Simulation summary

Task: estimate the DFT (r2SCAN) result for the ScPdIn$_{2}$ (110) surface (C2/m) (4.5 Å film).
Answer: surface formation energy 1.05 J/m2

Q: What does MS-PBEl give for a (001) slab of ZrIr$_{2}$Si (about 10 Å thick (on the ordered crystal's own axes), with Ru for the outermost Ir)?
A: The N(E) within ~0.2 eV of E$_{F}$ is 0.752 states/eV per atom.

Q: What does PET-OMat-S (machine-learned potential) give for ordered Ta$_{0.5}$Nb$_{1.5}$IrAl$_{3}$ (P3m1)?
A: The bulk modulus B is 164 GPa.

Task: estimate the DFT-LDA result for the CrMoAs$_{2}$ (010) surface (Pmc2$_{1}$) (18.7 Å film).
Answer: N(E) within ~0.2 eV of E$_{F}$ 0.965 states/eV per atom

Q: What does DFT (PBEsol) give for neutral antisite selenium on the copper sublattice (Se$_{\mathrm{Cu}}$) in CsCuZnSe$_{2}$ (Cmme) (30-atom cell, from the pure elements) (remark: doubtful)?
A: The energy of formation is 0.16 eV.

Q: What does hybrid DFT (HSE06) give for a (001) slab of ordered Mg$_{0.2}$Cd$_{0.8}$O (about 9 Å thick, with Ca for the outermost Cd)?
A: The electron affinity χ is 1.79 eV.

Task: estimate the DFT (r2SCAN) result for the Ga$_{3}$NPAs (100) surface (Imm2) (3.7 Å film).
Answer: valence band maximum below the vacuum level 4.95 eV

Task: estimate the AM05 result for ScZrS (P4/nmm).
Answer: N(E) within ~0.2 eV of E$_{F}$ 0.704 states/eV per atom

Q: What does hybrid DFT (HSE06) give for a gallium-on-silicon substitution (Ga$_{\mathrm{Si}}$) in Co$_{2}$AlSi (Fm-3m) (1 in 8)?
A: The N(E) within ~0.4 eV of E$_{F}$ is 0.236 states/eV per atom, the spin polarisation in the vicinity of the Fermi level is 21.23 %, the M$_{tot}$ per cell is 11.4 μB and the maximum local spin moment is 0.941 μB.

Task: estimate the DFT (r2SCAN) result for Hf substituting for V (site 3 of 3) in Ba2V3O9 (P21) (1 in 6).
Answer: M$_{tot}$ per cell 1 μB

Q: What does HSEsol give for the (010) surface of LaHS2 (P21/m) (13.2 Å film)?
A: The electron affinity χ is 2.55 eV.

Q: What does DFT (r2SCAN) give for neutral interstitial oxygen (O$_{\mathrm{i}}$) in TaCr$_{3}$Al$_{2}$C$_{2}$ (P3m1) (32-atom cell)?
A: The largest displacement of a host atom is 0.087 Å.

Task: estimate the hybrid DFT (HSE06) result for neutral antisite selenium on the niobium sublattice (Se$_{\mathrm{Nb}}$) in Na$_{3}$NbS$_{2}$Se$_{2}$ (Fmm2) (32-atom cell, from the pure elements).
Answer: energy of formation 4.60 eV

Q: What does DFT (PBEsol) give for Ag$_{6}$SiSO$_{8}$ (I4$_{1}$/amd)?
A: The volume per atom is 13.2 Å^3/atom.
As measured, it has a volume of 13.75 Å³/atom (diffraction).

Q: What does WC give for a neutral vacancy on the aluminum sublattice (V$_{\mathrm{Al}}$) (4-fold site) in InAl$_{2}$B$_{3}$N$_{6}$ (Cm) (36-atom cell) (remark: doubtful: the moment doesn't fit the electron count, so bands are partly filled on this k-mesh)?
A: The M$_{tot}$ per cell is 1.974 μB and the maximum local spin moment is 0.202 μB.

Q: What does SCAN+rVV10 give for the ordered Cd$_{0.2}$Hg$_{0.8}$Se$_{0.8}$Te$_{0.2}$ (100) surface (I-4m2) (6.6 Å film)?
A: The electron affinity χ is 4.66 eV.